Formula	Space group	Functional	Result	lab value
hexagonal AmI₃	-	r2SCAN+rVV10	abs(m_spin) on Am (SOC) 5.92 Bohr magnetons; total spin moment M_spin with spin–orbit coupling (SOC) 5.90 μB per formula unit	-
orthorhombic Ca₂AsN₃	Cmce	r2SCAN	effective hole mass parallel to a 0.53 m_e; mh* (∥ c) 0.75 m_e	-
Rb2CdTiS4	Pmmn	r2SCAN+rVV10	enthalpy of formation -1.33 eV per atom	-
pyrochlore Ta₂Hg₂O₇	-	r2SCAN	number of 5d electrons per mercury atom in filled states 9.9; mercury 5d band centre (filled states only, valence band top at zero) -4.57 eV; number of 5d electrons per tantalum atom in filled states 2.3; tantalum 5d band centre (filled states only, valence band top at zero) -3.66 eV; number of 2p electrons per oxygen atom in filled states 5.0; oxygen 2p band centre (filled states only, valence band top at zero) -2.23 eV	-
tetragonal Co₂Ba₂CsF₁₁	I4̄m2	r2SCAN+U	enthalpy of formation -3.10 eV per atom	-
C6H6O3	P-1	r2SCAN+rVV10	cell volume per atom 8.7 A^3/atom	volume 9.52 Å³/atom (296 K, diffraction)
tetragonal AgPt₄	I4/mmm	r2SCAN	interband part of Im ε(ω) at a photon energy of 3 eV 12; interband part of Im ε(ω) at a photon energy of 5 eV 4.6	-
MgSeO3·2H2O	P21/c	r2SCAN	C46 -6.2 GPa	-